[PBEsol] SnHfO3 (P21/m) (remark: without LO-TO splitting): ω_max(Γ) = 662 cm^-1
[SevenNet-0 (machine-learned potential)] orthorhombic Sc₅InN₆ (No. 47) (remark: without LO-TO splitting): ω_max(Γ) = 611 cm^-1
[HSE06] orthorhombic Ti₆HfNb₂In₃ (No. 65), -2.4% biaxial strain in the (001) plane: calculated electronic band gap = 0.0 eV
[r2SCAN] monoclinic Lu₂ScSn₃O₆ (No. 12) (remark: without LO-TO splitting): ω_max(Γ) = 577 cm^-1
[MS0] cubic TiMo₃ (No. 225): DOS within ~0.2 eV of E_F = 0.773 states/eV per atom, mean Fermi velocity ⟨v_F⟩ = 5.768 10⁵ m/s
[LDA] orthorhombic NbReMo₂Se₈ (No. 25), +1.5% biaxial strain in the (010) plane: calculated electronic band gap = 0.0 eV
[PBEsol] tetragonal LaPtGe₂Sn (No. 107): volume per atom = 22 Å³ per atom
[LDA] tetragonal KAuC₂ (No. 131) (remark: doubtful: it relaxed to a cell whose proportions differ from the given one's by over 8%): calculated electronic band gap = 1.6 eV
[HSE06+D3(BJ)] monoclinic InGaBi₂S₂ (No. 8): excess enthalpy over a mechanical mixture of C2/m InBiS and C2/m GaBiS = 4.971 meV per atom
[PBEsol] orthorhombic V₃Co₆Zn₂Ga (No. 71): formation energy = -0.2 eV atom⁻¹
[HISS] tetragonal HfPt₂Cu (No. 139): calculated electronic band gap = 0.0 eV
[PBEsol] MgCdZnO3 (P3m1), -0.75% uniaxial strain along [1-100]: energy relative to the unstrained structure = 0.239 meV per atom, longitudinal stress in uniaxial tension (+) or compression (−) = -0.618 GPa
[SevenNet-l3i5 (machine-learned potential)] Cu2CdGeSe2Te2 (C2): Hill shear modulus = 17.03 GPa, polycrystalline Young's modulus (Hill) = 46.12 GPa, ν (Hill average) = 0.354, longitudinal wave speed c_L in a polycrystal = 3.642 km/s, transverse elastic wave velocity in the polycrystal = 1.732 km/s, Debye temperature from elastic constants = 194.5 K
[LDA] TiSnS2Se2 (Pm), at 6 GPa: volume per atom = 19 Å³ per atom
[HISS] tetragonal PtZn₂Ga (No. 123): volume per atom = 15 Å³ per atom
[r2SCAN] trigonal TiMoN₂ (No. 149): formation energy = -1.1 eV atom⁻¹
[r2SCAN] Pb2Hg4Se3S3 (P1), +3% biaxial strain in the (001) plane (remark: without LO-TO splitting): ω_max(Γ) = 263 cm^-1
[r2SCAN] ScNbC2 (R-3m): intrinsic resistivity at 300 K = 26 uOhm cm
[rVV10] O1-nickel dioxide (No. 164), +1.6% uniaxial strain along [1-100], other dimensions held (remark: doubtful: it relaxed to a cell whose proportions differ from the given one's by over 8%; without LO-TO splitting): ω_max(Γ) = 604 cm^-1
[PBEsol] monoclinic InGaAlSb₃ (No. 8): volume per atom = 31 Å³ per atom
[PET-OMAD-S (machine-learned potential)] tetragonal LaGa₃Al (No. 107) (remark: doubtful: it relaxed to a cell whose proportions differ from the given one's by over 8%; without LO-TO splitting): ω_max(Γ) = 322 cm^-1
[r2SCAN+D3(BJ)-ATM] monoclinic TiPtSTe₃ (No. 6) (remark: doubtful: it includes the strain energy of another functional's geometry): formation energy = -0.7 eV atom⁻¹
[PET-MAD-S 1.6 (machine-learned potential)] tetragonal PtPd₂Cd (No. 123): bulk modulus K = 156 GPa
[PBEsol] MgZn5Se6 (P3m1): ε(0) = 10
[LDA] orthorhombic BaYAgTe₃ (No. 63): volume per atom = 30 Å³ per atom [observed: volume 31.42 Å³/atom (diffraction)]
[OFR2] tetragonal SrCa₂Ga (No. 123) (remark: doubtful): mean Fermi velocity ⟨v_F⟩ = 4.024 10⁵ m/s
[PBEsol] tetragonal ordered Mg₀.₂Cd₀.₈Se (No. 82): volume per atom = 28 Å³ per atom
[HISS] TiGeSi (C2/c): calculated electronic band gap = 0.0 eV
[HSE06] tetragonal AgNi₂Ga (No. 123): volume per atom = 13 Å³ per atom
[BLYP] rhombohedral silver hexafluoroantimonate (AgSbF₆) (No. 148) (remark: doubtful): hole effective mass m_h* harmonically averaged over directions = 7.001 m0
[rev-vdW-DF2] rhombohedral Ca₂IrB (No. 160) (remark: doubtful): mean Fermi velocity ⟨v_F⟩ = 3.583 10⁵ m/s
[r2SCAN] trigonal TaCrC (No. 156), +1.5% biaxial strain in the (11-20) plane, other dimensions held: DOS within ~0.2 eV of E_F = 0.445 states/eV per atom, mean Fermi velocity ⟨v_F⟩ = 3.905 10⁵ m/s, energy relative to the unstrained structure = 10.02 meV per atom, average in-plane stress (tensile positive) = 8.736 GPa